* CsAgF<sub>3</sub> (I4/mcm, No. 140), biaxial ε<sub>∥</sub> = +1.6%, (001) plane: DFT-PBEsol volume 17.6 Å^3/atom [observed: unstrained CsAgF3 (I4/mcm): volume 17.94 Å³/atom (diffraction)]
* FeSi (Pm-3m): DFT-PBE (remark: doubtful) density of states within about 0.2 eV of the Fermi energy 0.238 states/eV per atom, Fermi velocity averaged over the Fermi surface 2.060 10⁵ m/s
* ScSn<sub>2</sub>BiO<sub>6</sub> (Imm2, No. 44), -4.5% biaxial (001) strain at constant perpendicular cell length: DFT-PBE directionally averaged hole effective mass (harmonic mean) 0.717 m_e, elastic strain energy 48.79 meV atom⁻¹, mean in-plane stress σ<sub>∥</sub> (positive = tensile) -12.18 GPa
* LiTaO<sub>3</sub> (R-3c, No. 167), ε_[0001] = -2%, uniaxial: CHGNet 0.3.0 (machine-learned potential) elastic strain energy 2.149 meV atom⁻¹, longitudinal stress in uniaxial tension (+) or compression (−) -3.135 GPa
* CoCu<sub>3</sub> (R-3m, No. 166), biaxial ε<sub>∥</sub> = -3%, (11-20) plane: WC density of states within about 0.2 eV of the Fermi energy 0.662 states/eV per atom, Fermi velocity averaged over the Fermi surface 4.189 10⁵ m/s, spin polarisation in the vicinity of the Fermi level -48.25 %, maximum local spin moment 1.455 Bohr magnetons
* ordered WSe<sub>1.25</sub>Te<sub>0.75</sub> (Cm, No. 8), +2.4% biaxial (100) strain at constant perpendicular cell length: rev-vdW-DF2 directionally averaged hole effective mass (harmonic mean) 0.828 m_e
* In<sub>3</sub>Li<sub>5</sub>O<sub>4</sub> (C2/m, No. 12): DFT-PBE volume 14.0 Å^3/atom
* GaAlPSb (Pmm2, No. 25), biaxial ε<sub>∥</sub> = -2%, (010) plane: PET-OMat-S+D3(BJ) (machine-learned potential) elastic strain energy 8.573 meV atom⁻¹, mean in-plane stress σ<sub>∥</sub> (positive = tensile) -2.785 GPa
* ordered Ga<sub>0.5</sub>Al<sub>0.5</sub>P (P-4m2, No. 115): DFT-PBEsol directionally averaged hole effective mass (harmonic mean) 0.272 m_e
* TiTa5C6 (P-3m1): DFT-PBE density of states within about 0.4 eV of the Fermi energy 0.308 states/eV per atom
* PdNi (R-3m, No. 166): WC volume 12.8 Å^3/atom
* Fe3Co2 (Fmmm): DFT-PBEsol magnetization M 2.11 μB per atom
* AgFeMo<sub>2</sub>O<sub>8</sub> (P2/c, No. 13): PBE+U volume 12.3 Å^3/atom
* HfPtSi<sub>2</sub> (Pmma, No. 51): DFT-PBEsol density of states within about 0.2 eV of the Fermi energy 0.483 states/eV per atom
* MgP<sub>2</sub>SnS<sub>6</sub>, 2D sheet, both in-plane lattice constants changed by -1.6%: HSE06@PBE electron affinity χ 3.42 eV
* Mg2TiHfO6 (R3): DFT-PBEsol (remark: doubtful) directionally averaged hole effective mass (harmonic mean) 2.571 m_e